Calculated properties

crystal & space group & case & experimental value & theory & remark & result \\
\hline
scheelite-type calcium molybdate(001) slab & - & 11.3 Å thick & - & PBEsol & - & surface energy 0.48 J/m2 \\
Ir2CoNi & I4/mmm & Fe(Ni) defect, 1/8 substitution & - & r2SCAN & - & density of states within about 0.4 eV of the Fermi level 1.055 states/eV per atom; spin polarisation near the Fermi level 5.65 %; net spin moment of the cell 34.94 μB; largest spin moment on one atom 3.114 μB \\
In3B2P2As3 & Cm & Si(P) defect (3-fold site), 1/6 substitution & - & HSE06 & - & density of states within about 0.4 eV of the Fermi level 0.096 states/eV per atom \\
In3Au3PdSn2 & P3m1 & Cd(Sn) defect (10-fold site), 1/8 substitution & - & r2SCAN & - & density of states within about 0.4 eV of the Fermi level 0.319 states/eV per atom \\
Zr3TiN4 & P-1 & O(N) defect (next to 1 Ti and 5 Zr), 1/16 substitution & - & HSE06 & doubtful: it includes the strain energy of another functional's geometry & substitution energy -1.50 eV \\
Hf6CoSe2 & P31m & - & - & r2SCAN+rVV10 & - & density of states within about 0.4 eV of the Fermi level 0.537 states/eV per atom \\
Mn6Co5Ga & Cmmm & (010) surface, 12.0 Å film & - & r2SCAN & - & net moment 2.44 μB/atom \\
LiGaS2 & Cm & - & LiGaS2 (Pna21): volume = 20.01 Å³/atom (diffraction) & PBEsol & - & volume 17.8 Å³/atom \\
LaCuPdSb2 & Cmme & Si(Sb) defect (4-fold site), 1/12 substitution & - & PBEsol & - & substitution energy -0.07 eV \\
InAl3P4 & R3m & Ti substituting for In, 1 in 4 & - & TM & doubtful: it includes the strain energy of another functional's geometry & substitution energy -0.21 eV \\
Hf2TiN2 & C2/m & O substituting for N (next to 5 Hf and 1 Ti), 1 in 12 & - & r2SCAN & - & lattice constant a 10.05 Å; lattice constant b 4.619 Å; lattice constant c 6.146 Å; mean distance from the doped site to its 6 nearest neighbours 2.279 Å; change in volume per atom -0.126 % \\
Pb6CdTe7 & I4/mmm & Cd(Pb)^0 defect (site 1 of 3), 28-atom cell, μ_i = μ_i(pure element) & - & mBEEF & doubtful: it includes the strain energy of another functional's geometry & defect formation energy 0.19 eV \\
Al7As4Sb3 & Cm & As(Sb)^0 defect (site 3 of 3), 28-atom cell, μ_i = μ_i(pure element) & - & PBEsol & - & defect formation energy -0.63 eV \\
SrBe2PAs(100) slab & I4mm & 3.7 Å thick & - & r2SCAN & doubtful: the cells may differ in a second way, such as a distortion that only some of them made, so their differences needn't come from the stated change & calculated smallest direct gap 1.734 eV \\
Pt6AuIn & P4/mmm & - & - & mBEEF & - & density of states within about 0.4 eV of the Fermi level 0.835 states/eV per atom \\
BaFeRhP2 & I-4m2 & - & - & r2SCAN & - & elastic constant C33 131.6 GPa; elastic constant C44 42.78 GPa; Poisson's ratio (Hill average) 0.253; longitudinal speed of sound in a polycrystal 5.288 km/s; transverse speed of sound in a polycrystal 3.042 km/s; elastic Debye temperature 377.6 K \\
ScAl5N6(10-10) slab & P31m & 9.6 Å thick & - & PBEsol & - & electron affinity 3.06 eV \\
MgAg2GeS4 & I-4 & (100) surface, 8.5 Å film & - & HISS & - & calculated band gap 2.88 eV \\
Sc3Pd2Zn(110) slab & P4/mmm & 9.3 Å thick & - & PBEsol & - & work function 3.64 eV \\
ScZrRuAg(110) slab & P4mm & 4.5 Å thick & - & vdW-DF3-opt1 & doubtful: it includes the strain energy of another functional's geometry & surface energy 1.52 J/m2 \\
BaMnP2S8(11-20) slab & P-3 & 8.7 Å thick & - & r2SCAN+rVV10 & doubtful: the cell isn't fully relaxed & largest spin moment on one atom 3.844 μB \\
Hf3VTe8 & R-3m & two-dimensional (2D) nanosheet, 2L & - & rev-vdW-DF2 & doubtful & largest spin moment on one atom 1.579 μB \\
K2NiF4-type C2S(100) slab & - & 3.6 Å thick & - & PBEsol+D3(BJ) & - & ionization energy 4.43 eV \\
SrPtSb & P-6m2 & (11-20) surface, 6.8 Å film & - & MS-B86bl & - & density of states within about 0.2 eV of the Fermi level 0.778 states/eV per atom \\